Computed values

BaMg2Cu2 in I4/mmm | HSE06 hybrid DFT | V/N: 24.5 Å³ per atom
CaInAlCl4F2 in C2 | optPBE-vdW | V/N: 24.8 Å³ per atom
BaCd2PtSi in I4mm | r²SCAN+rVV10 | V/N: 23.5 Å³ per atom
La2AsSb in P4/mmm | PET-OMat-S (machine-learned potential) | V/N: 32.5 Å³ per atom
BiSbO4 in I41/a | DFT-LDA | V/N: 13.4 Å³ per atom [observed: BiSbO4 (C2/c): volume 12.86 Å³/atom (293 K, diffraction)]
gallium antimonide-I | HSE06 hybrid DFT | V/N: 28.9 Å³ per atom
Al3PAs2 in P3m1, +2.4% biaxial strain in the (0001) plane | r2SCAN meta-GGA | V/N: 22.9 Å³ per atom
AlB2 (aluminum diboride) in P6/mmm | CHGNet 0.3.0 (machine-learned potential) | V/N: 8.5 Å³ per atom
BaZrAs2O8 in C2/m | HSE06 hybrid DFT | V/N: 16.3 Å³ per atom
YMnPb in P63/mmc | MS-PBEl | V/N: 23.8 Å³ per atom
InGa2P2Sb in Imm2, -0.75% [010] uniaxial strain | PET-OMAD-S (machine-learned potential) | V/N: 24.3 Å³ per atom
DyCuP2 in I-4m2 | GGA-PBEsol | V/N: 17.0 Å³ per atom
K4HCl2Br in P2/m | PET-OMAD-S+D3(BJ) (machine-learned potential) | V/N: 28.6 Å³ per atom
CdInPSe in R3m | r2SCAN meta-GGA | V/N: 27.2 Å³ per atom
Ba2Hg3Ga in Pmm2 | r2SCAN meta-GGA | V/N: 31.2 Å³ per atom
Hf4CoZn in P4/mmm | r2SCAN meta-GGA | V/N: 18.4 Å³ per atom
ZnPd2In in Fm-3m | HISS | V/N: 15.8 Å³ per atom
Mg2Cd3ZnTe6 in P-4m2 | GGA-PBEsol | V/N: 32.8 Å³ per atom
Nb3In in Pm-3n, under biaxial strain of -0.5% in the (110) plane | GGA-PBEsol | V/N: 18.2 Å³ per atom [observed: unstrained Nb3In (Pm-3n): volume 18.64 Å³/atom (diffraction)]
Sc3LuO6 in P3m1 | MACE-MPA-0 (machine-learned potential) | V/N: 11.6 Å³ per atom
SiSSe in Cmmm | rVV10 | V/N: 24.9 Å³ per atom
LaCuAu2 in I4/mmm | r²SCAN+SOC | V/N: 21.4 Å³ per atom
ScTlGeF6 in P312 | PET-MAD-S 1.6 (machine-learned potential) | V/N: 18.9 Å³ per atom
B4P2AsSb in Pmm2, at 20 GPa | GFN1-xTB (tight binding) | V/N: 12.0 Å³ per atom